Calculated properties

With PET-OMAD-S (machine-learned potential), we obtain for ZnSiO₃ in Imm2 a cell volume per atom of 9 Å3/atom. Measurements on ZnSiO3 (C2/c) find a volume of 11.05 Å³/atom (diffraction).
Calculations on Zr₂TiMoSi₈ in P2 with PBE yield a cell volume per atom of 15 Å3/atom.